Sr2Cu3O4Cl2 (I4/mmm): theory against experiment

### Lattice constant c
| source | value | notes |
|---|---|---|
| experiment | 12.52 Å | - |
| experiment | 12.591 Å | diffraction |
| GGA-PBEsol | 12.67 Å | calculated |
| LDA | 12.34 Å | calculated |

### Volume
| source | value | notes |
|---|---|---|
| experiment | 17.07 Å³/atom | diffraction |
| MACE-MPA-0 (machine-learned potential) | 18.02 Å³/atom | calculated |
| LDA | 16.04 Å³/atom | calculated |
| GGA-PBEsol | 16.92 Å³/atom | calculated |
| SevenNet-0 (machine-learned potential) | 17.76 Å³/atom | calculated |
| r²SCAN | 17.18 Å³/atom | calculated |
| r2SCAN+U | 17.18 Å³/atom | calculated |
| r2SCAN+rVV10 | 16.8 Å³/atom | calculated |
| GGA-PBE | 17.99 Å³/atom | calculated |

### Lattice constant a
| source | value | notes |
|---|---|---|
| experiment | 5.457 Å | - |
| experiment | 5.462 Å | diffraction |
| GGA-PBEsol | 5.42 Å | calculated |
| LDA | 5.348 Å | calculated |